Calculated properties

Ta2MnSe4 [C2/m], spins parallel by HSE06 hybrid DFT → magnetization M 0.72 μ_B/atom
Cd2NiO3 [P-3m1] by DFT-LDA → magnetization M 0.33 μ_B/atom
Al5Fe6Ge [Cmmm] by DFT (PBEsol) → magnetization M 0.25 μ_B/atom
C2CrN2Ti3 [P-6m2] by r2SCAN meta-GGA → magnetization M 0.30 μ_B/atom
Cr2TiNbN4 [P2/m], spins parallel by BEEF-vdW → magnetization M 0.44 μ_B/atom
MgO4TiV [Cm] by DFT (PBEsol) (remark: not the ground state) → magnetization M 0.30 μ_B/atom
MnTiV2 [Fm-3m], lattice parameters set to TiV2Mo values by LAK (remark: doubtful) → magnetization M 0.75 μ_B/atom
Li14Mn2O9 [P-3], +1% biaxial strain in the (0001) plane by HISS → magnetization M 0.40 μ_B/atom
Cu2MoCl6 [R3] by rev-vdW-DF2 → magnetization M 0.22 μ_B/atom
CaHMnP [P63mc], lattice parameters set to CaCdPH values by r2SCAN meta-GGA → magnetization M 1.25 μ_B/atom
CoFeNiPt [Pmmm], +1% (001) biaxial strain, out-of-plane dimension fixed by DFT (PBEsol) → magnetization M 1.40 μ_B/atom; vs measured: unstrained CoFeNiPt (alloy, Fm-3m): saturation moment per atom 1.452 μB (50 K, isothermal magnetization)
PtSnU [P-62m] by HSE06 hybrid DFT → magnetization M 1.04 μ_B/atom
CoCu2O3 [Cmmm] by HSE06 hybrid DFT (remark: not the ground state; doubtful) → magnetization M 0.17 μ_B/atom
Co3Cu3Sn2 [Pmmm] by WC → magnetization M 0.21 μ_B/atom
Co2CrGa2Ir2Zn [P4mm] by HSE06 hybrid DFT → magnetization M 0.69 μ_B/atom
MgO12V5 [C2], uniaxially strained by +2% along [100] by HSE12s → magnetization M 0.17 μ_B/atom